DFT results

| formula | space group | system | theory | remark | result | measured |
|---|---|---|---|---|---|---|
| GeSi₂O₆ | C2 | ε_[001] = +2.4%, uniaxial | DFT-LDA | - | calculated E_gap 5.17 eV | - |
| 10H-ZnS | P6₃mc | -1.5% strain along [112̄0], no Poisson relaxation | Stillinger-Weber (force field) | - | energy relative to the unstrained structure 1.726 meV atom⁻¹; uniaxial stress σ (positive in tension) -2.027 GPa | - |
| KFeF₃ | P4/mmm | [001]–[110] shear strain: +1.5% | PET-OMat-S (machine-learned potential) | - | energy relative to the unstrained structure 0.243 meV atom⁻¹; τ 0.338 GPa | - |
| Al₃PAs₂ | I4̄m2 | - | r2SCAN+rVV10 | - | c33 124.2 GPa; c44 60.51 GPa; νH 0.262; Vickers hardness (empirical model) 7.063 GPa; longitudinal sound velocity vl (polycrystalline) 6.625 km/s; transverse elastic wave velocity in the polycrystal 3.762 km/s | - |
| Hf₂Se₃S | - | ultrathin sheet, uniaxial strain of +1.6% parallel to the shortest primitive vector | revTPSS | - | E_vac − E_CBM 5.06 eV | - |
| ZrFe₄Al₈ | I4/mmm | collinear AFM, moments changing sign from one (101) plane to the next | LAK | doubtful: it includes the strain energy of another functional's geometry | energy relative to the ferromagnetically initialized state 417.3 meV per Fe atom | - |
| CuInTe2 | R3m | +1.6% biaxial strain in the (0001) plane | DFT (PBEsol) | - | average volume per atom 30.0 Å³/atom | unstrained CuInTe2 (I-42d): volume = 29.33 Å³/atom (diffraction) |
| Ga₃As₂Bi | I4̄m2 | - | PBE+D3(BJ) | - | average volume per atom 25.9 Å³/atom | - |
| Pt₂Pd₂GeSi₃ | Pm | - | rev-vdW-DF2 | doubtful: it includes the strain energy of another functional's geometry | E_form -0.51 eV atom⁻¹ | - |
| AlTaSe4 | P-6m2 | - | DFT (PBEsol) | doubtful: it includes the strain energy of another functional's geometry | E_form -0.57 eV atom⁻¹ | - |
| SiGe | Cm | +0.8% (001) biaxial strain | HSE06@PBE | - | calculated Eg (direct) 1.147 eV | - |
| Li₂TaNbO₆ | R3̄ | - | DFT (PBE) | - | a-axis lattice constant 5.208 Å; length of lattice vector c 13.85 Å; density 5.875 g/cm³; mean nearest-neighbor separation 1.998 Å; min. Ta–1NN distance 1.999 Å; distance from tantalum to the furthest atom in its first coordination sphere 1.999 Å | - |
| Al₄NP₂As | R3m | - | DFT (PBE) | - | bulk elastic modulus 86 GPa | - |
| LiBSe₂ | P3m1 | -1.5% (0001) biaxial strain | GW (G0W0@PBE) | doubtful: the step to a band edge, which was taken from another method's bands, may not hold here | calculated E_gap 0.83 eV | - |
| Co₂PtNi₂ | R3m | - | r2SCAN meta-GGA | doubtful: it includes the strain energy of another functional's geometry | E_form 0.04 eV atom⁻¹ | - |
| Al₂ScLuO₆ | P3m1 | - | DFT (PBE) | - | average volume per atom 12.1 Å³/atom | - |